Calculated properties

GFN1-xTB (tight binding) predicts that CoNiSi₄ (cobalt nickel silicide) (space group R-3m) (uniaxial strain ∥ [1-100]: +1%) has a volume per atom of 14 Å³/atom.
PET-OMat-S (machine-learned potential) predicts that MgZn₂PSb (space group P4mm) has a lowest zone-center optical phonon frequency (negative if imaginary) of 15.66 cm-1.
DFT-PBEsol gives HfGeSi2O8 (space group Imm2) a calculated direct gap Eg,dir of 2.662 eV.
PET-OMat-S (machine-learned potential) gives cristobalite-type BAsO₄ a G_Hill of 43.42 GPa, a Hill Young's modulus EH of 102.1 GPa, an elastic modulus C11 of 113.6 GPa, an elastic modulus C12 of -11.00 GPa, an elastic modulus C13 of 44.04 GPa and an elastic modulus C33 of 108.8 GPa.
DFT-PBEsol predicts that HfW4NbC6 (space group P3m1) has a density of states within about 0.4 eV of the Fermi energy of 0.427 states/eV per atom.
DFT-PBEsol predicts that Sc₂BN₃ (space group P4/mmm) has a lowest zone-center optical phonon frequency (negative if imaginary) of -641.2 cm-1.
GW (G0W0@PBE) predicts that SnSiO₄ (space group Cmmm) (at the lattice parameters of TiSiO₄) has a calculated direct gap Eg,dir of 5.458 eV.
DFT-PBE predicts that WMo3N4 (space group P2/m) (+2% uniaxial strain along [010]) has a density of states within about 0.2 eV of the Fermi energy of 0.441 states/eV per atom, an energy relative to the unstrained structure of 5.769 meV/atom and a uniaxial stress (tension positive) of 9.283 GPa.
DFT-PBE gives Ga₂PSb (space group R3m) a calculated density of 4.795 g cm⁻³, a mean nearest-neighbour distance of 2.465 angstrom, a cell parameter a of 4.146 angstrom, a cell length c of 20.39 angstrom and an average distance from the Ga site to its 4 nearest neighbors of 2.545 angstrom.
DFT-PBEsol gives HfTiN₂ (hafnium titanium nitride) (space group P4/mmm) an elastic modulus C13 of 111.0 GPa, an elastic modulus C33 of 652.6 GPa, an elastic modulus C44 of 143.0 GPa, a Poisson's ratio νH in the Hill approximation of 0.239, a longitudinal sound velocity vl (polycrystalline) of 7.276 km s⁻¹ and a shear sound speed (polycrystalline) of 4.262 km s⁻¹.
DFT (LDA) predicts that SrFeO₂ (strontium iron oxide) (space group P4/mmm) (antiferromagnetic order between adjacent (100) planes) has a max. atomic spin moment ms of 2.210 μB and an energy relative to the ferromagnetically initialized state of 110.5 meV per Fe atom. Measurements on SrFeO2 (P4/mmm) find an ordered moment of 3.6 μB (for Fe, at 10 K, by neutron diffraction, on a powder).
HSE06@PBE gives MgO₂ (magnesium oxide) (space group R-3m) (+3.6% shear deformation between [1-100] and [0001]) a calculated band gap Eg of 4.5 eV. Experiment gives MgO2 (Pa-3) an optical gap of 4.41 eV (nanostructure, UV-Vis absorption).
DFT-PBEsol gives MgGa2GeN4 (space group Pmm2) (-2% biaxial strain in the (001) plane) a lowest zone-center optical phonon frequency (negative if imaginary) of 130.2 cm-1.
DFT (LDA) gives Sc₂InN₃ (scandium indium nitride) (space group P-3m1) a cell parameter a of 3.191 angstrom, a cell length c of 7.695 angstrom, a calculated density of 6.037 g cm⁻³, a mean nearest-neighbour distance of 2.227 angstrom, a minimum first-shell distance around N of 2.208 angstrom and a distance from nitrogen to the furthest atom in its first coordination sphere of 2.288 angstrom.
r²SCAN+SOC gives CsCl-type AlRu a volume per atom of 13 Å³/atom. Experimentally, AlRu (Pm-3m) has a volume of 13.39 Å³/atom (diffraction).
DFT-PBEsol predicts that In₂AsSb (space group P-4m2) has a cell parameter a of 4.458 angstrom, a cell length c of 6.300 angstrom, a calculated density of 5.654 g cm⁻³ and a mean nearest-neighbour distance of 2.700 angstrom.
PET-OMAD-S (machine-learned potential) predicts that ScInAlN3 (space group P3m1) has an elastic modulus C44 of 103.3 GPa, a Poisson's ratio νH in the Hill approximation of 0.260, a longitudinal sound velocity vl (polycrystalline) of 7.890 km s⁻¹, a shear sound speed (polycrystalline) of 4.494 km s⁻¹ and a Debye temperature from elastic constants of 675.7 K.
DFT-PBEsol predicts that Pb₅SeTe₄ (space group I4/mmm) has an electron effective mass of 0.15 m0.
DFT-PBEsol predicts that In2Ga3AlP6 (space group Cm) has a heat of formation of -0.3 eV per atom.
DFT-HSE06 gives Sc2InGaO6 (space group P-6m2) a calculated band gap Eg of 3.8 eV.
DFT-PBE gives Mg₄CBr₄ (space group I4/mmm) (remark: doubtful) a harmonic average of the effective mass of holes over crystal directions of 0.383 m0.
r²SCAN+rVV10 predicts that Ge₂Si₃C₃Sn₂ (space group R3m) (remark: doubtful: the k-mesh, or the interpolation on it, may be too coarse) has a density of states within about 0.2 eV of the Fermi energy of 0.072 states/eV per atom.
DFT-PBEsol gives ScZnAlO₄ (scandium zinc aluminum oxide) (space group R3m) an elastic modulus C33 of 275.0 GPa and an elastic modulus C44 of 52.31 GPa.
DFT-r2SCAN gives a sheet of Bi₂Te₂Se (-0.75% in-plane biaxial strain) a CBM depth below vacuum of 4.4 eV.
DFT-PBEsol gives a sheet of In₃GaSe₃S (+0.75% in-plane biaxial strain) a mean nearest-neighbour distance of 2.526 angstrom, a thickness excluding van der Waals radii of 5.204 angstrom, a minimum first-shell distance around Se of 2.505 angstrom and a distance from selenium to the furthest atom in its first coordination sphere of 2.684 angstrom.
WC gives Cd₂Zn₃S₄Se (space group R3m) (at 1.5 GPa) a volume per atom of 21 Å³/atom.
PBE+U predicts that CsHgFeF₆ (cesium mercury iron fluoride) (space group Imma) has a volume per atom of 18 Å³/atom.
PBE+D3(BJ) gives AgO₄I (space group I-42m) ((001) in-plane biaxial strain of -1%) (remark: without LO-TO splitting) a highest optical phonon frequency at Γ of 765 cm-1.
DFT (LDA) gives InGaAlSb₃ (indium gallium aluminum antimonide) (space group P3m1) a volume per atom of 30 Å³/atom.
SevenNet-0 (machine-learned potential) predicts that PtTa₂P₃F₃ (space group Cm) (remark: doubtful: it includes the strain energy of another functional's geometry) has a heat of formation of -1.2 eV per atom.
DFT (LDA) predicts that Zn5S3Se2 (space group R3m) (+2.4% uniaxial strain along [1-100], other dimensions held) has an electron effective mass of 0.13 m0.
DFT-PBEsol gives Ni₂In intermetallic (space group P6₃/mmc) (at the lattice parameters of Cu₂In) a magnetic moment per atom of 0.0 Bohr magnetons per atom.